Simulation summary

formula, symmetry, case, theory, theoretical band gap [eV], expt.
Na₃BiS₄, No. 217, -, HSE06, 2.01, -
Ir2PdSi2, P4/mbm, -, HSE06, 0.00, -
MoW3O12, Pm, -, SCAN, 1.64, -
MgTl2Cl4, C2/m, -, DD-r2SCANH, 5.21, -
Sn₄Se₃Te, No. 166, -, WC, 0.00, -
tungsten dinitride (WN₂), No. 187, -1.2% biaxial strain in the (10-10) plane, WC, 1.21, -
MgGeN2, R-3m, -, mBJ, 3.79, "MgGeN2 (Pna21): band gap = 4.28 eV (film, optical transmittance)"
Ga₈As₇Sb, No. 115, -, LAK, 1.12, -
Nb3VMo4, P4/mmm, -, HSE06, 0.00, -
Ba₃SrGe₂Te₈, No. 6, -, HSE06, 1.18, -
LiIn₂AsTe₂, No. 119, -, M08-SO, 2.48, -
Be2Pb3S3Se2, R-3m, -, PBEsol, 0.00, -